First-principles data

[r²SCAN] Mn3Si2Se6 (0001) surface [P-31c] (remark: may be polar): E_surf = 0.61 J/m²
[r²SCAN] perovskite Ti3AlC: bulk modulus B0 = 162 GPa [experimental value: bulk modulus = 140.4 GPa (powder)]